Calculated properties

formula, space group, case, method, remark, result, measured
ordered Mg0.25Zn0.75WSe4, "C2, no. 5", -, DFT (r2SCAN), -, volume per atom 25.1 A^3/atom, -
intermetallic CoV, "Pm-3m, no. 221", uniaxial [110] strain of -0.5%, OFR2, -, volume per atom 11.8 A^3/atom, -
SiGe3N4O2, P1, +3% biaxial strain in the (001) plane, evGW@r2SCAN, -, calculated direct band gap 5.783 eV, -
W, -, -, hybrid DFT (HSE06), -, volume per atom 15.8 A^3/atom, volume = 15.85 Å³/atom (diffraction)
Ag2B2S3Se, C2, C2 order with 54% unlike pairs, hybrid DFT (HSE06), doubtful: a label or description may not fit the structure that was computed, "E_rel (reference: C2 ordering, 46% unlike pairs) -0.115 meV per atom", -
intermetallic TiTaIrNi5, "Pmm2, no. 25", "(010) biaxial strain, ε_∥ = -1.5%, ε_⊥ = 0", hybrid DFT (HSE06), doubtful, average DOS within approximately ±0.2 eV of the Fermi level 0.213 states/eV per atom, -
intermetallic Ir2CoNiAl4, "P4mm, no. 99", -, DFT (PBEsol), -, volume per atom 12.5 A^3/atom, -
Pt3Ni5, I-4m2, on the lattice of Pt3Pd5, DFT (r2SCAN), -, magnetic moment per atom 0.69 μB/atom, -
scandium nickel aluminum oxide (Sc2NiAlO6), "R3, no. 146", -, LDA+U, -, magnetic moment per atom 0.30 μB/atom, -
intermetallic Co4Pd3Ni, "Immm, no. 71", -, r2SCAN-L, -, average DOS within approximately ±0.2 eV of the Fermi level 0.816 states/eV per atom; spin polarization ratio near the Fermi energy -71.66 %; largest local spin magnetic moment μ_spin 1.951 μB, -
intermetallic Zr3Pd2PtIn3, "P-62m, no. 189", -, DFT (PBEsol), -, elastic modulus C33 144.8 GPa; elastic modulus C44 77.89 GPa; Poisson's ratio from the Hill-averaged bulk and shear moduli 0.335; longitudinal sound speed in the polycrystalline material 4.620 km/s; isotropic aggregate V_S 2.302 km/s; elastic Debye temperature θ_D 287.8 K, -
Ca2TeSe2, "I4/mmm, no. 139", -, MACE-MPA-0 (machine-learned potential), -, volume per atom 27.9 A^3/atom, -
Ag2CdSnSe3Te, "Cm, no. 8", -, DFT (PBEsol), -, D_calc 5.902 g/cm³; mean nearest-neighbour distance 2.614 angstrom; lattice parameter a 8.682 angstrom; unit cell dimension b 8.542 angstrom; lattice parameter c 7.498 angstrom; lattice parameter β (conventional cell) 124.8 °, -
TaNb2Si6, I212121, I212121 order with 67% unlike pairs, vdW-DF-cx, doubtful: it includes the strain energy of another functional's geometry, heat of formation -0.58 eV per atom, -
intermetallic FeMn3Pt3, "P1, no. 1", -, DFT (LDA), -, magnetic moment per atom 0.00 μB/atom, -
intermetallic SrScNi2Ga2, "P-3m1, no. 164", -, DFT (r2SCAN), -, volume per atom 19.1 A^3/atom, -